In5As3P2 in R3m by r2SCAN+rVV10 => magnetic moment per atom 0.0 Bohr magnetons per atom
LiGe2Br5 in C2/m by DD-RSH-CAM with spin-orbit coupling => computed E_g^dir − E_g (DD-RSH-CAM) 0.14 eV
calcium metavanadate in P312 by r2SCAN+U => K_0 40 GPa [experimental value: CaV2O6 (C2/m): bulk modulus = 49.1 GPa (powder, high-pressure synchrotron X-ray diffraction)]
Cs2Sr2SbAsO6 in P21 by DFT-r2SCAN => average volume per atom 23 A^3/atom